Calculated properties

According to r2SCAN, CsRbThSrS$_{4}$ in P2/m has an atomic volume of 32 Å^3/atom.
At the r2SCAN level, Cu$_{2}$AgZn in P4/mmm (remark: doubtful) shows an average band velocity magnitude at E$_{F}$ of 10.76 10⁵ m/s.
According to PET-MAD-S 1.6 (machine-learned potential), La$_{2}$Zn$_{2}$AsSbO$_{2}$ in P4mm has a lowest zone-centre optic mode frequency (negative when imaginary) of 55.11 cm-1, a directionally averaged lattice thermal conductivity κ$_{L}$ at 300 K of 3.560 W/(m K), a κ$_{lat}$ ⊥ c at 300 K of 4.734 W/(m K), a phonon thermal conductivity along the c-axis at 300 K of 1.212 W/(m K) and an orientation-averaged phonon thermal conductivity at 300 K for isotopically pure material of 3.577 W/(m K).
According to r2SCAN, AgAu$_{2}$TeSe$_{3}$I in Cm (+1.5% uniaxial strain along [001]) has a first-shell Au bond distance (max.) of 3.372 Å and an average transverse strain of -0.536 %.
According to SG4, BaPtAlIn in Cm has an atomic volume of 26 Å^3/atom.
According to PBEsol0, cubic antiperovskite Mg$_{3}$NSb (at 6 GPa) has a theoretical smallest direct gap of 2.197 eV. In experiments on Mg3NSb (Pm-3m), the smallest direct gap is 1.3 eV (film, 295 K, optical absorption onset).
At the r2SCAN level, ordered MnIn$_{0.5}$Ga$_{0.5}$ in P4/mmm shows a density ρ of 7.458 g/cc, an average nearest-neighbor distance of 2.760 Å, a lattice constant a of 2.908 Å, a lattice constant c of 7.749 Å and a mean Mn-site bond distance (CN = 12) of 2.855 Å.
At the HSE06 level, Nb$_{2}$PtSi$_{2}$ in Immm shows a bulk modulus B of 226 GPa.
At the PBEsol level, RuIr$_{2}$ in P-3m1 shows an atomic volume of 14 Å^3/atom.
At the r2SCAN level, Ca$_{4}$BiSe$_{2}$I in I4/mmm (on the lattice of Ca4BiTe2I) shows a direction-averaged optical dielectric constant of 5.985 and a n$_{∞}$ (orientational average) of 2.446.
According to rVV10, Sb$_{6}$S$_{3}$Se$_{2}$Te$_{4}$ in Cm (at 3 GPa) has a lattice constant a of 21.45 Å, a b lattice parameter of 4.122 Å, a lattice constant c of 9.901 Å, a density ρ of 5.874 g/cc, an average nearest-neighbor distance of 2.837 Å and a shortest Te nearest-neighbour distance of 2.966 Å.
At the PET-OMat-S (machine-learned potential) level, BaIr2Cu in R3m (-3.6% biaxial strain in the (0001) plane, other dimensions held) (remark: without LO-TO splitting) shows a highest Γ-point phonon frequency of 239 cm-1.